* Mg1 O2 Zn1 (Pmn2_1, orthorhombic), pressure: 5 GPa: DFT-PBEsol atomic volume 11.4 Å³/atom
* Bi1 I1 O2 Sr1 (Cmcm, orthorhombic), uniaxial strain ε = -0.5% along [100]: PET-OMAD-S (machine-learned potential) atomic volume 22.4 Å³/atom [experiment: unstrained Bi1 I1 O2 Sr1 (Cmcm): volume 22.80 Å³/atom (diffraction)]
* Al2 Mg3 O6 (R3m, rhombohedral), -1.6% (0001) biaxial strain: PET-MAD-S 1.6 (machine-learned potential) atomic volume 10.2 Å³/atom
* Ge1 Hf1 O8 Si1 Zr1 (I-4, tetragonal): DFT-PBEsol atomic volume 10.0 Å³/atom
* Al1 Ga1 P2 (R3m, rhombohedral): PBE+D3(BJ) atomic volume 20.5 Å³/atom
* Cd1 Mg3 Te6 Zn2 (Pm, monoclinic): SevenNet-l3i5 (machine-learned potential) atomic volume 33.2 Å³/atom
* Pb2MgSeTe2 (P3m1), at 3 GPa: PBEsol+D3 atomic volume 26.9 Å³/atom
* Mo3 S8 W1 (Imm2, orthorhombic), -2.25% (010) biaxial strain: PET-OMat-S+D3(BJ) (machine-learned potential) atomic volume 16.9 Å³/atom
* La1 O7 Sc1 Si2 (C2, monoclinic): MACE-MPA-0 (machine-learned potential) atomic volume 13.1 Å³/atom
* chalcopyrite zinc tin phosphide, +2.4% (100) biaxial strain: PET-OMAD-S+D3(BJ) (machine-learned potential) atomic volume 22.0 Å³/atom
* Ag5 Mg1 P1 (P4/mmm, tetragonal): LAK atomic volume 19.6 Å³/atom
* Ni1 Pd1 (R-3m, rhombohedral): EAM (force field) atomic volume 13.2 Å³/atom
* gallium(II) sulfide (R-3m, rhombohedral), -2.4% (0001) biaxial strain: PBE+D3(BJ) atomic volume 21.0 Å³/atom [experiment: unstrained GaS (P63/mmc): volume 21.57 Å³/atom (diffraction)]
* MnFePtNi (Pmm2), -1.5% biaxial strain in the (001) plane: DFT-r2SCAN atomic volume 13.0 Å³/atom
* Mg1 Pd1 Zn1 (Imma, orthorhombic): SevenNet-l3i5 (machine-learned potential) atomic volume 16.7 Å³/atom
* S1 Te2 V2 (P3m1, trigonal): MACE-MPA-0 (machine-learned potential) atomic volume 24.1 Å³/atom
* F9 Lu1 Sc2 (Cmmm, orthorhombic): DFT-PBE atomic volume 17.9 Å³/atom
* CaRuO3 (I4/mcm): SevenNet-l3i5 (machine-learned potential) atomic volume 11.8 Å³/atom [experiment: CaRuO3 (Pnma): volume 11.29 Å³/atom (diffraction)]
* Al1 Co1 Cu1 (I4mm, tetragonal): DFT-PBEsol atomic volume 11.5 Å³/atom
* B2 iron monoaluminide: DFT-r2SCAN atomic volume 11.6 Å³/atom [experiment: volume 12.32 Å³/atom (diffraction)]
* Ga1 In5 N5 Sb1 (P3m1, trigonal): DFT-r2SCAN atomic volume 17.6 Å³/atom
* O5 Ti1 W1 (Pm, monoclinic): DFT-r2SCAN atomic volume 12.0 Å³/atom
* lithium gallate (I4_1/amd, tetragonal): DFT-PBEsol atomic volume 8.7 Å³/atom [experiment: LiGaO2 (Pna21): volume 10.75 Å³/atom (diffraction)]
* Al3 C2 Si1 (P6_3/mmc, hexagonal): SevenNet-l3i5 (machine-learned potential) (remark: doubtful: it relaxed to a cell whose proportions differ from the given one's by over 8%) atomic volume 11.9 Å³/atom
* H6 O4 Pb1 Sn3 (Fm-3m, cubic), pressure: 12 GPa: PET-OMat-S+D3(BJ) (machine-learned potential) atomic volume 10.0 Å³/atom
* Ge1 Si5 (C2/m, monoclinic), +1.2% (100) biaxial strain: PET-OMat-S (machine-learned potential) atomic volume 21.2 Å³/atom
* Mo1 Ru6 W1 (P-6m2, hexagonal), uniaxial strain ε = -2% along [0001]: DFT-PBE atomic volume 14.1 Å³/atom
* Fe4 Ni3 Pt1 (Cmmm, orthorhombic): MACE-MPA-0 (machine-learned potential) atomic volume 12.1 Å³/atom
* Mo5 N8 W3 (Cm, monoclinic), +1% (001) biaxial strain: PET-OMat-S (machine-learned potential) atomic volume 10.3 Å³/atom
* cadmium metastannate (R32, rhombohedral), uniaxial strain ε = +2.25% along [1-100]: DFT-PBEsol atomic volume 13.0 Å³/atom
* PbCrBO4 (Pnma): PBE+U atomic volume 12.9 Å³/atom [experiment: volume 12.00 Å³/atom (diffraction)]
* HfTiGeSi3 (C2), -1.2% biaxial strain in the (001) plane: DFT-PBE atomic volume 15.4 Å³/atom